Simulation summary

tetragonal Na2TlTaO4 (space group I-42m) by r2SCAN => effective mass of holes in the a–b plane 3.3 m₀, hole eff. mass (c direction) 1.7 m₀
CuAl2-type Zr2Rh by r2SCAN => spectral position of the reflectivity minimum 660 nm, reflectance at the local minimum of the reflection spectrum 57 %
tetragonal VPd6Tl (space group P4/mmm) by r2SCAN => V 3d projected DOS at the Fermi level (states/eV per V atom) 1.09, Pd 4d projected DOS at the Fermi level (states/eV per Pd atom) 0.48, Tl 6s projected DOS at the Fermi level (states/eV per Tl atom) 0.034, Tl 6p projected DOS at the Fermi level (states/eV per Tl atom) 0.093
monoclinic Ho5Tc2O12 (space group C2/m) by r2SCAN shifted to the HSE06 gap => refractive index at 589 nm nearly normal to the ac plane 1.86, n (λ = 589 nm, E at 27° to c) 2.08, n (λ = 589 nm, E at 45° to a) 2.23
rhombohedral Dy2GeAt2 (space group R-3m) by HSE06 (remark: 4f levels left out) => calculated minimum direct band gap 0.94 eV
tetragonal Pd2CuAgAu4 (space group P4/mmm) by r2SCAN => bulk modulus 153 GPa
Ba3Al2Se6 (space group C2/c) by r2SCAN+rVV10 => electron band mass 1.20 m₀
MoPd2Pt3 (space group Cmmm) by r2SCAN => G-modulus 95.5 GPa, tensile modulus 254 GPa, Poisson's ratio 0.33, ρ_calc 16.4 g/cm^3, incompressibility K 249 GPa, universal anisotropy index A^U 0.44
monoclinic La3Pd4Ag2 (space group C2/m) by r2SCAN => dNN(Pd–Ag) 2.70 Å, dNN(La–Pd) 2.98 Å
SmZn2 (space group Imma) by r2SCAN => stiffness coefficient c44 28.4 GPa, stiffness coefficient c55 45.1 GPa, stiffness coefficient c66 27.6 GPa
monoclinic CsC2N5 (space group C2/c) by r2SCAN => n(Cs 5p) per atom summed over filled states 6.0, VBM-referenced center of mass of the occupied Cs 5p partial DOS -5.56 eV, n(C 2p) per atom summed over filled states 2.5, VBM-referenced center of mass of the occupied C 2p partial DOS -4.91 eV, n(N 2p) per atom summed over filled states 3.4, VBM-referenced center of mass of the occupied N 2p partial DOS -2.61 eV
tetragonal La4YGa5 (space group P4/mmm) by r2SCAN => E_f -0.63 eV/atom
rhombohedral PuZnPN (space group R-3m) by r2SCAN => volume per atom 16.5 Å³ per atom
tetragonal TiCo4Si2 (space group P42/mnm) by r2SCAN => reflectivity for light of wavelength 450 nm 55 %, reflectivity for light of wavelength 550 nm 62 %, reflectivity for light of wavelength 633 nm 59 %, reflectivity for light of wavelength 650 nm 59 %
petedunnite (CaZnSi2O6) by r2SCAN shifted to the HSE06 gap => static index of refraction (electronic only) 1.70, high-frequency dielectric constant 2.89, n(589 nm) 1.71, optical birefringence (λ → ∞) 0.032, birefringence at a wavelength of 589 nm 0.033, νd 72; vs observed: refractive index 1.72 (powder, at 589 nm, middle principal value, optical microscopy)
Y2Co2Zn3 (space group C2/m) by r2SCAN => largest spin magnetic moment in an atom-centered sphere 1.40 Bohr magnetons
monoclinic Ca3Ag4Zn2 (space group C2/m) by r2SCAN => mean atoms-in-molecules (AIM) basin volume for Ca 14.9 Å³, mean atoms-in-molecules (AIM) basin volume for Ag 29.0 Å³, mean atoms-in-molecules (AIM) basin volume for Zn 21.7 Å³
monoclinic erbium orthotantalate (space group C2/c) by r2SCAN => mean Bader charge on erbium atoms 2.27 e, mean Bader charge on tantalum atoms 2.96 e, mean Bader charge on oxygen atoms -1.31 e
monoclinic V2Cr4Ga3C3 (space group C2/c) by r2SCAN => electronic density of states at the Fermi level N(EF) 0.51 per eV per atom
YTiTaIr2 (space group I-4m2) by r2SCAN => interband contribution to ε2 at 0.5 eV 34, interband contribution to ε2 at 0.75 eV 31, interband contribution to ε2 at 1 eV 24, interband contribution to ε2 at 1.25 eV 19, interband contribution to ε2 at 1.5 eV 23, interband contribution to ε2 at 2 eV 15
LiYbAlCl6 (space group P-31c) by r2SCAN => electron band mass 1.20 m₀
K5(AsO4)F2 (space group Amm2) by r2SCAN => volume per atom 18.8 Å³ per atom
tetragonal Ti3WCo2 (space group P4/mmm) by r2SCAN => CIE 1976 lightness 78, CIELAB a* 0.00, CIELAB b* -1, C* 1
YSeF (space group Cmcm) by r2SCAN => stiffness coefficient c11 187 GPa, stiffness coefficient c12 29.7 GPa, stiffness coefficient c13 28.0 GPa, stiffness coefficient c22 70.7 GPa, stiffness coefficient c23 31.5 GPa, stiffness coefficient c33 137 GPa
trigonal CsPbInBr6 (space group P312) by r2SCAN+rVV10 => E_above_hull 66 meV per atom, energy of cohesion 2.94 eV/atom, ρ_calc 4.20 g/cm^3, formation energy with SOC -1.198 eV/atom
trigonal Pr2TeS2 (space group P-3m1) by HSE06 (remark: 4f levels left out) => calculated minimum direct band gap 2.76 eV, calculated band gap with SOC 2.30 eV, calculated minimum vertical band gap in the presence of SOC 2.66 eV
monoclinic TaPt5 (space group C2/m) by r2SCAN => dNN(Ta–Pt) 2.73 Å, Pt–Pt nearest-neighbor distance 2.75 Å
monoclinic K3Sm2DyS6 (space group C2/m) by r2SCAN+rVV10 => electron effective mass along b 0.50 m₀, electron m* (∥ a) 0.50 m₀, electron effective mass perpendicular to the ab plane 0.72 m₀
tetragonal Ca2CuIn8 (space group P4/mmm) by r2SCAN => Ca 3d projected DOS at the Fermi level (states/eV per Ca atom) 0.39, Cu 3d projected DOS at the Fermi level (states/eV per Cu atom) 0.12, In 5s projected DOS at the Fermi level (states/eV per In atom) 0.096, In 5p projected DOS at the Fermi level (states/eV per In atom) 0.32
orthorhombic Ce3Tl5 (space group Cmcm) by r2SCAN => volume per atom 29.3 Å³ per atom
monoclinic Ta2NiGe (space group P21/m) by r2SCAN => n(Ge 4p) per atom summed over filled states 3.2, barycentre of the filled part of the Ge 4p band referenced to the Fermi energy -3.99 eV
monoclinic Sr2UF8 (space group C2/m) by HSE06 => magnitude of the largest U magnetic moment within atomic spheres 1.67 Bohr magnetons